First-principles data

[r²SCAN] lutetium manganese sulfide (LuMn2S4) in Fd-3m, No. 227: largest atomic moment = 4.15 μB, magnetisation = 0.70 T, size of the spin polarisation at Fermi level = 100 %, lead of parallel spins over the best other order = 41 meV per magnetic atom
[r²SCAN] cesium copper oxide (CsCuO) in Cmcm, No. 63: density = 4.51 g/cm³, energy above competing phases = -59 meV/atom
[r²SCAN+U] Fe5(OH)3F7 in Cm, No. 8: calculated band gap = 2.45 eV
[r²SCAN] Ba2Rh9Cd2Zn6 intermetallic in R-3m, No. 166: formation energy = -0.28 eV per atom
[HSE06] fluorite-type BaBr2: calculated band gap = 5.79 eV
[the learned potential PET-MAD, at its own relaxed structure and not DFT's] thallium lead copper oxide (TlPbCuO2) in P-1, No. 2: volume, as a learned potential alone relaxes it = 19.74 Å³ per atom, formation energy, as a learned potential alone relaxes it = -0.812 eV per atom, energy above rivals, as a learned potential alone relaxes it = 43 meV per atom
[r²SCAN] iron gallium fluoride (FeGaF6) in R-3, No. 148: magnetic moment = 0.00 μB per atom
[PBE] sodium manganese oxide (NaMn3O6) in Cm, No. 8: magnetic moment = 0.20 μB per atom
[r²SCANh] alpha-MnS in Fm-3m, No. 225: band gap by r2SCANh = 2.71 eV
[AFQMC on cohesion (against r²SCAN)] AlPO4 in I-4, No. 82: correction by AFQMC to the cohesive energy = 0.00 eV per atom
[r²SCAN] Np2MgIr3 intermetallic in P6_3/mmc, No. 194: volume = 18.3 Å³ per atom
[r²SCAN] strontium calcium fluoride (Sr2CaF6) in I4/mmm, No. 139: magnetic moment = 0.00 μB per atom
[r²SCAN+rVV10] thallium mercury selenide (Tl2HgSe2) in C2/m, No. 12: volume = 31.0 Å³ per atom
[r²SCAN] lutetium titanium silicide (LuTiSi) in P4/nmm, No. 129, ISPIN = 1: formation energy = -0.71 eV per atom
[r²SCAN+U] mercury vanadium fluoride (HgVF4) in C2/m, No. 12 (remark: the magnetic order is undecided): largest atomic moment = 1.48 μB, magnetisation = 0.11 T, lead of parallel spins over the best other order = 0.0 meV per magnetic atom
[r²SCAN] L12 Pd3Sn in Pm-3m: volume = 16.0 Å³ per atom; vs measured: volume 15.71 Å³/atom (diffraction)
[PBE] TaNb2Sn intermetallic in P4_2/mmc, No. 131: formation energy = -0.13 eV per atom
[HSE06] thallium barium tin selenide (Tl2BaSnSe4) in I-42m, No. 121: calculated least direct gap = 1.50 eV
[PBE] RuBe3 intermetallic in P6_3/mmc, No. 194: shear modulus = 52.1 GPa, Young's modulus = 142 GPa
[r²SCAN] strontium osmium oxide (Sr2OsO5) in C2/c, No. 15: largest altermagnetic splitting = 0.08 eV, mean altermagnetic splitting = 0.021 eV, lead of the best altermagnetic order over the best other = 1.1 meV per magnetic atom
[r²SCAN+rVV10] K2GeBr6 in Fm-3m, No. 225: density = 3.88 g/cm³, energy above competing phases = 39 meV/atom, cohesive energy = 2.86 eV/atom
[r²SCAN] sodium lithium arsenide (NaLi2As) in Fm-3m, No. 225: formation energy = -0.71 eV per atom
[r²SCAN+U] LiMn2ScO4 in Cmmm: density = 4.41 g/cm³, energy above competing phases = 33 meV/atom
[PBE] Li3Eu3SbAs2 in P-62m, No. 189: volume = 23.5 Å³ per atom